Calculated properties

* AlInSb<sub>2</sub> in F-43m: PBE0 calculated band gap E<sub>g</sub> 1.98 eV
* tripotassium arsenide in Fm-3m, +1% biaxial strain in the (110) plane: LDA calculated band gap E<sub>g</sub> 0.64 eV
* Ga<sub>3</sub>P<sub>2</sub>As in Imm2: PBEsol0 calculated band gap E<sub>g</sub> 2.69 eV
* NbTaLiNaO<sub>6</sub> in C2: r2SCAN+rVV10 calculated band gap E<sub>g</sub> 4.24 eV
* In<sub>2</sub>PAs in Pm, Pm order with 56% unlike pairs: BLYP (remark: doubtful: the gap is so narrow that the bands may be crossed or inverted) calculated band gap E<sub>g</sub> 0.07 eV
* Sb4Se3Te3 in Pmn21, +1% biaxial strain in the (010) plane, other dimensions held: HSE06@PBE calculated band gap E<sub>g</sub> 0.65 eV [experimental value: unstrained Sb2Se1.5Te1.5 (alloy): optical gap 0.09 eV (optical properties)]
* RuSi<sub>2</sub> in P6/mmm: SCAN calculated band gap E<sub>g</sub> 0.00 eV
* GeSi<sub>2</sub>O<sub>6</sub> in C2, +1.5% biaxial strain in the (001) plane, other dimensions held: PBE calculated band gap E<sub>g</sub> 4.49 eV
* PtSnZr<sub>2</sub>S<sub>8</sub>, 2D sheet: revPBE calculated band gap E<sub>g</sub> 1.00 eV
* InBN<sub>2</sub> in R3m, at 8 GPa: GW (G₀W₀@PBE) calculated band gap E<sub>g</sub> 1.60 eV
* niobium monoarsenide in P6<sub>3</sub>mc: r2SCAN calculated band gap E<sub>g</sub> 0.00 eV [experimental value: NbAs (I41md): band gap 0 eV (a metal, no gap)]
* NiPdGeSi in Pmn2<sub>1</sub>, -3% biaxial strain in the (001) plane, other dimensions held: PBE calculated band gap E<sub>g</sub> 0.00 eV
* Pb<sub>3</sub>CdCs<sub>4</sub>Br<sub>12</sub> in Im-3m: LDA calculated band gap E<sub>g</sub> 1.37 eV
* SnSi2O6 in C2, at 8 GPa: PBE0@PBE calculated band gap E<sub>g</sub> 5.86 eV
* tetragonal zirconium(IV) oxide, +2% uniaxial strain along [110], other dimensions held: GW (G₀W₀@PBE) calculated band gap E<sub>g</sub> 5.28 eV [experimental value: unstrained ZrO2 (tetragonal, P42/nmc): band gap 5.8 eV]
* wurtzite copper monoiodide, +2% uniaxial strain along [0001]: LDA calculated band gap E<sub>g</sub> 1.53 eV [experimental value: unstrained CuI (zincblende, F-43m): band gap 3.1 eV]
* CrWCN in I-4m2: LAK calculated band gap E<sub>g</sub> 0.00 eV
* PbCuNi<sub>2</sub> in P3m1: PBEsol calculated band gap E<sub>g</sub> 0.00 eV
* In6Se5S, sheet, +2% biaxial strain in its plane: PBE0@PBE calculated band gap E<sub>g</sub> 2.52 eV
* MgKSb in P4/nmm, -4.5% biaxial strain in the (110) plane, other dimensions held: LDA calculated band gap E<sub>g</sub> 1.17 eV
* α-anhydrous magnesium chloride in R-3m: r2SCAN+D4 calculated band gap E<sub>g</sub> 6.47 eV [experimental value: band gap 9.2 eV]
* CuKH<sub>2</sub>O<sub>2</sub> in C2: GW (G₀W₀@PBE) calculated band gap E<sub>g</sub> 4.55 eV
* SnCd<sub>2</sub>GeAs<sub>4</sub> in Aem2: HSE06 calculated band gap E<sub>g</sub> 0.00 eV
* ScB7N8 in Amm2: PBE calculated band gap E<sub>g</sub> 1.74 eV
* 4H-elemental silicon in P6<sub>3</sub>/mmc: HSE06 calculated band gap E<sub>g</sub> 1.29 eV [experimental value: Si (phase not stated): band gap 1.12 eV (indirect, intrinsic)]
* Sn<sub>2</sub>TiSi<sub>3</sub>O<sub>12</sub> in P2: PBE0+D3(BJ) calculated band gap E<sub>g</sub> 5.99 eV
* PbGe<sub>3</sub>Si<sub>2</sub>N<sub>8</sub> in Pm, -2.4% uniaxial strain along [010]: PBE0@PBE calculated band gap E<sub>g</sub> 2.96 eV
* Sn<sub>2</sub>CuAgNi<sub>4</sub> in R-3m, +2.25% uniaxial strain along [0001]: PBEsol calculated band gap E<sub>g</sub> 0.00 eV
* 2H-tungsten(IV) selenide, +2.4% biaxial strain in the (0001) plane: GW (G₀W₀@PBE) (remark: doubtful) calculated band gap E<sub>g</sub> 1.43 eV [experimental value: WSe2 (P63/mmc): band gap 1.2 eV (n-type)]
* Cs2ClBr in C2/m, -0.8% biaxial strain in the (001) plane: PBE calculated band gap E<sub>g</sub> 4.43 eV
* MgZnSnGeO6 in R3, at 4 GPa: HSE06@PBE calculated band gap E<sub>g</sub> 4.32 eV
* In<sub>2</sub>B<sub>4</sub>N<sub>3</sub>P<sub>3</sub> in Amm2, at 8 GPa: r2SCAN+rVV10 calculated band gap E<sub>g</sub> 0.00 eV